Calculated properties

We ran r2SCAN on Li4B4C4H (space group Cm, no. 8) and found that its V/N is 7.3 Å3/atom.

We ran r²SCAN+rVV10 on Ca2GeSe4 (space group Pnma) and found that its V/N is 28.6 Å3/atom.

When NaLi3TiTeSe3 (space group P212121) is calculated with r²SCAN+rVV10, the V/N is 24.8 Å3/atom.

We ran r2SCAN on vanadyl arsenate (space group P4/n, no. 85) and found that its V/N is 11.9 Å3/atom. As measured, VO(AsO4) (P21/c) has a volume of 11.92 Å³/atom (298 K, diffraction).

When zirconium diantimonide (space group I4/mcm, no. 140) is calculated with PBEsol, the V/N is 23.5 Å3/atom. In the lab, ZrSb2 (Pnnm) shows a volume of 24.13 Å³/atom (diffraction).

We ran r²SCAN+rVV10 on Na4GeTe4 (space group P-421c, no. 114) and found that its V/N is 31.7 Å3/atom.

We ran r2SCAN on FeAs3 (space group P-1) and found that its V/N is 17.8 Å3/atom.

We ran HSE06+D3 on MnMo17S36 (space group Amm2) and found that its V/N is 16.6 Å3/atom.

We ran r2SCAN on Ge2Si (space group Cmcm, no. 63) and found that its V/N is 21.8 Å3/atom.

When HfMo (space group Fd-3m) is calculated with r2SCAN, the V/N is 18.1 Å3/atom.

We ran r2SCAN on WCo7 (space group P-6m2, no. 187) and found that its V/N is 11.1 Å3/atom.

We ran r2SCAN on Zn2Ge3O8 (space group Cc, no. 9) and found that its V/N is 10.1 Å3/atom. When Zn2Ge3O8 (P4332) is measured, the volume is 10.65 Å³/atom (diffraction).

We ran r2SCAN on Zr6C5As2 (space group R-3m) and found that its V/N is 14.5 Å3/atom.

When Cu3Ga4Se8 (space group Pm, no. 6) is calculated with r²SCAN+rVV10, the V/N is 22.2 Å3/atom.

We ran r2SCAN on Cd3GeAs2S2 (space group I-4m2) and found that its V/N is 25.3 Å3/atom.

We ran r2SCAN on La2AlP3 (space group Pnma, no. 62) and found that its V/N is 23.6 Å3/atom.